Computed values

* ordered PbHf0.5Ti0.5O3 (Fm-3m): GGA-PBEsol formation energy -2.45 eV/atom
* LaO3Sc (P-3m1), fixed LaYO3 cell: HSE calculated energy gap 4.63 eV [lab value: unstrained LaO3Sc (Pnma): band gap 6.0 eV (onset of optical conductivity)]
* Ga2Sn2Te5 (P-3m1), fixed Ge2Ga2Te5 cell: LDA (remark: doubtful) DOS within ~0.2 eV of E_F 0.436 states/eV per atom
* LiBr (Fm-3m), on the lattice of LiCl: r²SCAN average nearest-neighbor distance 2.546 Å, average distance from the Br site to its 6 nearest neighbors 2.546 Å
* SnSiO4 (Pmmm), at 20 GPa: GGA-PBE longest Sn bond length in the first coordination shell 2.023 Å, relative volume variation -7.678 %
* Hg2AsCl (R3m): GGA-PBEsol volume 29.8 Å³/atom
* BaFCl (P4/nmm): r²SCAN CBM effective mass 0.55 m0
* CN2NbTa2 (Pm): PET-MAD-S 1.6 (machine-learned potential) volume 11.7 Å³/atom
* Ag2Na3 (P4/mmm), +3% shear, axes [100] and [001]: GGA-PBE DOS within ~0.2 eV of E_F 0.284 states/eV per atom
* RuSi2 (Fm-3m): PET-OMat-S (machine-learned potential) volume 15.3 Å³/atom
* Cd4SSeTe2 (Pm), -3% biaxial strain in the (001) plane: r²SCAN calculated minimum direct energy gap 0.512 eV
* Hf2NbO8Ti (Cmm2): r²SCAN formation energy -3.46 eV/atom